Compound & Space group & System & Method & Remark & Result & observed \\
\hline
Ta6Cd3Ag & Amm2, #38 & - & LDA & - & density of electronic states g(E) within roughly 0.4 eV on either side of the Fermi level 0.574 states/eV per atom & - \\
TaNbW8Mo2 & P-1, #2 & - & PBEsol & - & density of electronic states g(E) within roughly 0.4 eV on either side of the Fermi level 0.419 states/eV per atom; G_VRH 136.9 GPa; VRH Young's modulus 355.4 GPa; maximum zone-centre phonon frequency ω_max of the modelled cell 264.5 1/cm; enthalpy of mixing ΔH_mix from the C2/m end members NbW4Mo and TaW4Mo 0.061 meV atom⁻¹; Hill-averaged Poisson ratio 0.298 & - \\
Mg2CuAgAl2 & C2/m, #12 & - & HSE06 & - & density of electronic states g(E) within roughly 0.4 eV on either side of the Fermi level 0.222 states/eV per atom; maximum zone-centre phonon frequency ω_max of the modelled cell 411.6 1/cm; enthalpy of mixing ΔH_mix from the Imma end members MgCuAl and MgAgAl 6.574 meV atom⁻¹ & - \\
Pd5Sn7 & I4mm, #107 & -4.5% [100] uniaxial strain & MN15-L & - & density of electronic states g(E) within roughly 0.4 eV on either side of the Fermi level 0.338 states/eV per atom & - \\
Nb2CuRh & C2/m, #12 & - & PBEsol & - & density of electronic states g(E) within roughly 0.4 eV on either side of the Fermi level 0.766 states/eV per atom; maximum zone-centre phonon frequency ω_max of the modelled cell 272.7 1/cm; enthalpy of mixing ΔH_mix from the P2/m end members NbRh and NbCu -25.68 meV atom⁻¹ & - \\
MgCd2Ge3As6 & C2, #5 & - & r2SCAN & - & density of electronic states g(E) within roughly 0.4 eV on either side of the Fermi level 0.161 states/eV per atom; maximum zone-centre phonon frequency ω_max of the modelled cell 316.2 1/cm & - \\
L12 Ni3Ga & - & - & HSE06 & - & density of electronic states g(E) within roughly 0.4 eV on either side of the Fermi level 0.269 states/eV per atom; spin polarization around the Fermi energy -8.09 %; maximum local spin moment 0.525 Bohr magnetons & - \\
Ta2Mo2S7Se & P3m1, #156 & - & LDA & - & density of electronic states g(E) within roughly 0.4 eV on either side of the Fermi level 0.343 states/eV per atom & - \\
La6BiO12 & R-3, #148 & - & optB88-vdW & - & density of electronic states g(E) within roughly 0.4 eV on either side of the Fermi level 0.887 states/eV per atom & - \\
Ca6MgCd3Al2 & I4mm & - & r2SCAN+SOC & - & density of electronic states g(E) within roughly 0.4 eV on either side of the Fermi level 0.558 states/eV per atom; enthalpy of mixing ΔH_mix from the P4/mmm end members Ca3Mg2Al and Ca3Cd2Al 1.379 meV atom⁻¹ & - \\
CaZnF5 & C2/c, #15 & using the SrZnF5 cell parameters & optB88-vdW & - & density of electronic states g(E) within roughly 0.4 eV on either side of the Fermi level 1.325 states/eV per atom & - \\
CaMgScAg3 & I4/mmm & - & PBEsol & - & density of electronic states g(E) within roughly 0.4 eV on either side of the Fermi level 0.589 states/eV per atom; G_VRH 12.52 GPa; VRH Young's modulus 35.20 GPa; maximum zone-centre phonon frequency ω_max of the modelled cell 223.8 1/cm; enthalpy of mixing ΔH_mix from the P4/mmm end members Ca2ScAg3 and Mg2ScAg3 13.70 meV atom⁻¹; Hill-averaged Poisson ratio 0.405 & - \\
Zr3TiV2C6 & P3m1 & on the lattice of Ta3TiV2C6 & optPBE-vdW & - & density of electronic states g(E) within roughly 0.4 eV on either side of the Fermi level 0.343 states/eV per atom & - \\
Sm2Rh6BC & Fm-3m, #225 & - & r2SCAN & doubtful: the cell isn't fully relaxed & density of electronic states g(E) within roughly 0.4 eV on either side of the Fermi level 1.191 states/eV per atom; spin polarization around the Fermi energy 73.49 %; maximum local spin moment 5.319 Bohr magnetons & - \\
θ-manganese mononitride & - & - & PBEsol+SOC & - & density of electronic states g(E) within roughly 0.4 eV on either side of the Fermi level 0.449 states/eV per atom; maximum local spin moment 3.137 Bohr magnetons; magnitude of the largest atomic orbital magnetic moment 0.003 Bohr magnetons & MnN (theta-MnN, tetragonally distorted NaCl type, I4/mmm): ordered moment = 3.3 μB (for Mn, 300 K, neutron powder diffraction) \\
Sc6Se3Te2O & C2/m, #12 & - & HSE12s & - & density of electronic states g(E) within roughly 0.4 eV on either side of the Fermi level 0.398 states/eV per atom; enthalpy of mixing ΔH_mix from the R-3m end members Sc2SeTe and Sc2SeO 81.92 meV atom⁻¹ & - \\